AgPb2Cu2(AsO4)3 (I41/a) by r²SCAN => computed band gap 0.8 eV
AcMgAl3 (I-4m2) by r²SCAN => E_f -0.3 eV per atom
Mn4 Ni8 O1 S11 (P6_3mc), gap: HSE06, wavelength: 193, period: 100, width: 30, height: 150 by r²SCAN with the gap of HSE06, with independent particles => optical constant n of the film at a wavelength of 193 nm 2.43, extinction coefficient k of the film at 193 nm 1.36
Al1 Sb2 Ta5 (I4/mcm), (211)-oriented surface by r²SCAN+rVV10 => electron work function 4.0 eV
Li1 S2 V1 (R-3m) by HSE => computed min. direct gap 1.60 eV
Sc15Os5C19 (Cm) by r²SCAN+rVV10 => volume per atom 12 Å³ per atom
Fe1 O3 Ti1 (Cc) by r²SCAN+U => net magnetic moment μ 0.0 μB/atom
Hf1 Pb2 Se4 (Pbam), (210)-oriented surface by r²SCAN+rVV10 => specific surface energy 0.4 J m-2
Be3 Re1 (Pm-3m) by r²SCAN => mass density 9.23 g/cc, cohesion energy 4.91 eV per atom, DOS at the Fermi level 0.329 per eV per atom
Ba5Hg3 (P63/mcm), wavelength: 555, thickness: 10 by r²SCAN => lowest plasma energy ħω_p over all polarisations 0.93 eV, middle principal plasma frequency normalised by the highest 0.65, reflectance at 555 nm 61 %, plasmonic quality factor −ε_1/ε_2 at 555 nm 0.95, CIE 1976 lightness (L*) 81, a* -1
Ge1 Nb3 (P4_2/n) by r²SCAN => B_0 185 GPa
Cl4 Nb1 O2 V1 (P1) by r²SCAN => volume per atom 21 Å³ per atom
Al2 Mg1 N4 Si1 (Pmn2_1) by r²SCAN => shear modulus G 123 GPa, Young modulus 306 GPa
rutile TiO2 by TASK => computed difference between the minimum direct gap and the fundamental gap with the TASK functional 0.00 eV
TaBO4 (I41/amd), temperature: 300, mass of: Ta, mass: 45.0 by Boltzmann equation in r²SCAN, with Ta's mass set to 45 => coherence fraction κ_C/(κ_P + κ_C) at 300 K from r2SCAN BTE calculations with one element's mass modified 1.04 %, relative weight of four-phonon processes in the scattering of heat-conducting phonons at 300 K after changing the mass of one atomic species (r2SCAN Boltzmann transport) 2.2 %, mean free path Λ_50 at which the normalized cumulative κ_lat reaches 0.5 (r²SCAN BTE, one element's mass modified, T = 300 K) 82.9 nm, r2SCAN phonon thermal conductivity in the a direction at 300 K from Boltzmann transport theory with one element's mass artificially altered 51.14 W/m·K, b-direction κ_ph at 300 K from the Peierls–Boltzmann equation at the r²SCAN level, with one element assigned a different atomic mass 51.14 W/m·K, c-axis lattice thermal conductivity at 300 K from the Boltzmann transport equation in r2SCAN with the atomic mass of one element altered 72.22 W/m·K
Ca2 Cu6 Mg2 Zn9 (R-3m) by r²SCAN => volume per atom 15 Å³ per atom
Cd1 P2 (I4_122) by r²SCAN => shear modulus G 29 GPa, Young modulus 73 GPa
Fe3 Li3 Na3 O16 P4 (I2_13) by r²SCAN+U (remark: without LO-TO splitting) => top zone-centre optical mode 1136 1/cm
PaUTi (P-6m2) by GGA-PBEsol => net magnetic moment μ 0.0 μB/atom
Zn2Ge2As3P (C2) by r²SCAN => lattice contribution to the thermal conductivity along a at 300 K (Boltzmann transport, r2SCAN functional) 18.63 W/m·K, phonon thermal conductivity along b at 300 K from r²SCAN Boltzmann transport calculations 19.68 W/m·K, κ_L,c(300 K) from DFT (r2SCAN) + phonon BTE 18.93 W/m·K, mean free path above which phonons carry half of the heat at 300 K (Boltzmann transport, r²SCAN) 229.6 nm, average lattice thermal conductivity κ_L at 300 K without isotope scattering (Boltzmann transport equation, r2SCAN) 19.93 W/m·K, four-phonon scattering fraction for heat-carrying modes at 300 K from the Boltzmann transport equation with r2SCAN 7.5 %
O3 V2 (Pbcn) by r²SCAN => net magnetic moment μ 0.8 μB/atom
4H-Si by r²SCAN => percentage of the positive CTE contribution offset by negative-Grüneisen modes at 300 K (r2SCAN) 29 %, mean linear thermal expansion coefficient at 300 K within the full quasi-harmonic approximation (r2SCAN) 2.8 ×10⁻⁶ K⁻¹, maximum directional CTE α_max (r2SCAN, 300 K) 2.9 ×10⁻⁶ K⁻¹, r²SCAN coefficient of thermal expansion along the direction of lowest expansion at 300 K 2.8 ×10⁻⁶ K⁻¹, axial CTE anisotropy Δα (max − min) at T = 300 K, r2SCAN 0.1 ×10⁻⁶ K⁻¹ [measured: Si (diamond, Fd-3m): linear thermal expansion coefficient 2.5 10⁻⁶/K (300 K)]
rock-salt ScBi by r²SCAN => mass density 7.77 g/cc, signed distance to the hull of all other phases (positive above) 10 meV/atom, cohesion energy 4.00 eV per atom, DOS at the Fermi level 0.15 per eV per atom
Ba2 Ge7 Mg12 (P-6) by HSE => computed min. direct gap 0.20 eV, computed fundamental gap including spin–orbit effects 0.10 eV, mass density 3.80 g/cc, signed distance to the hull of all other phases (positive above) 0 meV/atom
Ni2GeSi (P21/m) by r²SCAN => net magnetic moment μ 0.0 μB/atom
In1 K1 S2 (R-3m) by HSE => computed band gap 3.0 eV
rhombohedral YOF (R-3m) by r²SCAN => highest principal lattice thermal conductivity (LTC) at 300 K from an r2SCAN phonon BTE calculation 8.44 W/m·K
Sc2Ti5Ge2N10 (P-3m1), (0001) surface by r²SCAN+rVV10 => specific surface energy 0.2 J m-2
Ca5 Ir3 O12 (P-62m) by r²SCAN (remark: the magnetic order is undecided) => largest site-resolved magnetic moment 0.73 μB, net magnetization 0.08 T, magnitude of the spin polarization at the Fermi level 35 %, energy advantage of parallel spin alignment over the best alternative arrangement -9 meV per magnetic atom
B1 Be2 H1 O4 (Pbca) by r²SCAN => volume per atom 8 Å³ per atom [measured: volume 8.27 Å³/atom (diffraction)]
Sn4 Tl1 (R-3m) by r²SCAN => computed band gap 0.0 eV
N7 Nd3 Th4 (R3), (11-23)-oriented surface by r²SCAN => specific surface energy 1.4 J m-2